DFT results

compound; symmetry; case; theory; average volume per atom [Å³ per atom]; experimental value
polar corundum FeGaO3; -; -; r2SCAN+U; 10; -
As2 Mn1 Ni4 O28 Re4 Te1; P312, #149; -; r2SCAN+U+rVV10; 12; -
B19 MoPt; -; -; r2SCAN; 15; -
CsSbSe2; C2/m; no spin; r2SCAN; 40; CsSbSe2 (P21/c): volume 35.65 Å³/atom (diffraction)